DFT results

CdSSe4 [Pmn21, orthorhombic] by HSE06@PBE => calculated lowest direct bandgap 1.325 eV
FeV2O6 [C2/m] by PBEsol => mean density of states in a window of roughly ±0.2 eV centred on E_F 0.479 states/eV per atom, spin polarization near E_F -99.97 %, maximum local spin moment 3.294 μB
TaNb2N3 [Amm2, orthorhombic], uniaxial [100] strain of +1% by PBE => mean density of states in a window of roughly ±0.4 eV centred on E_F 0.193 states/eV per atom, total energy per atom referenced to zero strain 1.735 meV atom⁻¹, σ (uniaxial, tension positive) 5.378 GPa
Fe6GaSn [P4/mmm, tetragonal], +1.5% [100]/[001] shear strain by PBEsol => magnetic moment 1.68 μ_B/atom
Ba2SnTiO6 [P4/mmm, tetragonal], +0.5% biaxial strain parallel to (110) by PBEsol => volume 13.4 Å^3/atom
CaMg4La [F-43m] by PBE => E_f -0.13 eV per atom
Li2TaNbO6 [P4/m, tetragonal], 10 GPa by PBE => volume 10.9 Å^3/atom
AlN [Fm-3m, cubic], (001)-plane biaxial strain: -3%, cell clamped out of plane by MEAM (force field) (remark: without LO-TO splitting) => ω_max(Γ) 606 cm⁻¹ [measured: AlN (F-43m): highest zone-centre phonon = 646 cm⁻¹ (film, infrared spectroscopic ellipsometry)]
Ta2WMo3 [Amm2, orthorhombic] by r²SCAN+rVV10 => calculated bandgap 0.00 eV
SiGe [P63mc, hexagonal], -4.5% biaxial strain parallel to (11-20) by SCAN => volume 20.0 Å^3/atom
Zn3InAlO6 [R3m, rhombohedral], (0001)-plane biaxial strain: +1%, cell clamped out of plane by LDA => calculated lowest direct bandgap 1.378 eV
Bi2Sb4SeTe8 [Cm] by PBE0@PBE => calculated bandgap 1.00 eV
CoFe [R-3m, rhombohedral] by PBEsol => volume 10.7 Å^3/atom [measured: CoFe (Pm-3m): volume = 11.66 Å³/atom (diffraction)]
Sc4InN5 [I4/m, tetragonal], (001)-plane biaxial strain: +2%, cell clamped out of plane by HSE06 => calculated lowest direct bandgap 2.592 eV
Sn3GeS8, ultrathin sheet by PBEsol => electron effective mass 0.38 m_0
RuNiCl6, ultrathin sheet by PBEsol => cell length a 5.880 Å, average nearest-neighbor distance ⟨d_NN⟩ 2.277 Å, thickness d from the bottommost to the topmost atom 2.530 Å
cubic TiC by RPBE => volume 10.4 Å^3/atom [measured: volume = 10.13 Å³/atom (diffraction)]
HfZrSe4 [P21/m, monoclinic] by r2SCAN (remark: doubtful: it includes the strain energy of another functional's geometry) => E_f -1.46 eV per atom
NiAs-type ScTe, +2% biaxial strain parallel to (0001) by PET-OMat-S (machine-learned potential) => volume 26.5 Å^3/atom
HfW2MoN4 [P-3m1, trigonal], +3% biaxial strain parallel to (10-10) by PBE => volume 11.0 Å^3/atom
Ta [Im-3m, cubic] by PBE => volume 18.3 Å^3/atom [measured: volume = 18.01 Å³/atom (diffraction)]
CdZnO2 [P3m1, trigonal], (0001)-plane biaxial strain: +4.5%, cell clamped out of plane by r2SCAN => total energy per atom referenced to zero strain 38.97 meV atom⁻¹, average in-plane stress (tensile positive) 9.177 GPa
Sr2HfTiO6 [Amm2, orthorhombic], -0.8% biaxial strain parallel to (001) by PBEsol => cell length a 7.857 Å, lattice parameter b 5.650 Å, unit cell dimension c 5.774 Å, crystal density 6.448 g/cm3, average nearest-neighbor distance ⟨d_NN⟩ 2.066 Å, min. O–1NN distance 1.857 Å
silver subfluoride (Ag2F) by SevenNet-0 (machine-learned potential) => E_f -0.70 eV per atom [measured: formation enthalpy = -211 kJ/mol (298.15 K)]
Zr3Ti3Hg2 [R32, rhombohedral] by PET-OMat-S (machine-learned potential) => C44 73.67 GPa, Poisson's ratio (Voigt–Reuss–Hill average) 0.261, v_L (polycrystal) 4.727 km s⁻¹, transverse elastic wave velocity in the polycrystal 2.687 km s⁻¹, θ_D^el 328.4 K
Hf3ZrO8 [P1, triclinic], (001)-plane biaxial strain: +1.5%, cell clamped out of plane by PBEsol => average in-plane stress (tensile positive) 7.788 GPa
LaYAl2O6 [P-3m1] by r2SCAN => electron effective mass 0.41 m_0
VSe2, ultrathin sheet, uniaxial ε = +3% along the shortest lattice translation by MACE-MPA-0 (machine-learned potential) => total energy per atom referenced to zero strain 4.924 meV atom⁻¹, uniaxial stress (tension positive) 1.592 N/m
Cd4TeS3 [P-43m], +1.6% uniaxial strain along [111] by HSE06 => calculated bandgap 1.39 eV
GaAlN2 [P3m1, trigonal] by LDA => calculated lowest direct bandgap 2.702 eV
Cd5ZnS5Se [P2], +3% uniaxial strain along [001], other dimensions held by SevenNet-l3i5 (machine-learned potential) => total energy per atom referenced to zero strain 5.053 meV atom⁻¹, σ (uniaxial, tension positive) 2.092 GPa
Ga3AlO6 [Cm, monoclinic], (001)-plane biaxial strain: +3%, cell clamped out of plane by GFN1-xTB (tight binding) => total energy per atom referenced to zero strain 16.98 meV atom⁻¹, average in-plane stress (tensile positive) 7.703 GPa